Calculated properties

With DFT-HSE06, we obtain for trigonal LaScO3 in P3m1 (at 1.5 GPa) a calculated min. direct gap of 5.346 eV. When LaScO3 (Pnma) at ambient pressure is measured, the band gap is 6.0 eV (onset of optical conductivity).
Calculations on B11 TiAg in P4/nmm (-0.75% biaxial strain in the (001) plane) with DFT-PBE yield a calculated VBM–CBM gap of 0.00 eV.
With DFT-PBE, we obtain for MoRh in Cmmm (on the lattice of MoAg) a D(E) averaged from about 0.2 eV below to about 0.2 eV above EF of 1.337 states/eV per atom and a mean carrier speed at the Fermi energy of 4.128 10⁵ m/s.
With PET-OMat-S (machine-learned potential), we obtain for In4PAs3 in I212121 a total energy with respect to the P-4m2-ordered phase of -0.918 meV atom⁻¹.
Calculations on monoclinic Ir4GeSi3 in Pm with DFT (LDA) yield a D(E) averaged from about 0.2 eV below to about 0.2 eV above EF of 0.452 states/eV per atom.
Calculations on L12 Pd3Au (+2% biaxial strain in the (110) plane, other dimensions held) with PET-OMAD-S (machine-learned potential) yield a minimum optical phonon frequency ω_min at the Γ point (imaginary modes negative) of 116.1 cm⁻¹.
Calculations on HfTaSi in Pnma with SevenNet-l3i5 (machine-learned potential) yield an atomic volume of 17.7 Å³ per atom.
With DFT-PBE, we obtain for double perovskite Ba2MgWO6 in Fm-3m (+0.8% biaxial strain in the (001) plane) a calculated min. direct gap of 2.979 eV.
With DFT-PBEsol, we obtain for tetragonal Au2PdPbO4 in I-4m2 a D(E) averaged from about 0.2 eV below to about 0.2 eV above EF of 0.360 states/eV per atom.
With DFT-PBEsol, we obtain for xifengite (Fe5Si3) (-2.4% biaxial strain in the (0001) plane) an out-of-plane strain ε⊥ for the (0001) orientation of 1.563 %.
Calculations on tetragonal K2PdCl4 in P4/mmm with PET-OMAD-S (machine-learned potential) yield an atomic volume of 28.5 Å³ per atom. When K2PdCl4 (P4/mmm) is measured, the volume is 28.77 Å³/atom (diffraction).
With PET-MAD-S 1.6 (machine-learned potential), we obtain for Ba3Al3SiGe2 in R32 (+4.5% biaxial strain in the (0001) plane) an atomic volume of 29.7 Å³ per atom.
With DFT-r2SCAN, we obtain for tetragonal Pb4C3Ge in P-4m2 (-2% biaxial strain in the (001) plane) an atomic volume of 21.4 Å³ per atom.
Calculations on trigonal Mg3CdZn2Se6 in P3m1 (on the lattice of Mg3CdZn2S6) with DFT-PBEsol yield an average ε∞ of 5.954 and an isotropically averaged refractive index n(λ → ∞) of 2.440.
With DFT-PBE, we obtain for monoclinic MgCuF3 in P2/m (remark: without LO-TO splitting) a highest optical phonon frequency at Γ of 584 cm⁻¹.
Calculations on tetragonal Ba2IrO4 in I4/mmm (+3% uniaxial strain along [100], other dimensions held) with DFT (LDA) yield an average nearest-neighbor distance of 2.178 angstrom, a shortest bond length from Ir to its first coordination sphere of 1.973 angstrom and a longest center-to-vertex distance in the Ir coordination polyhedron of 2.032 angstrom.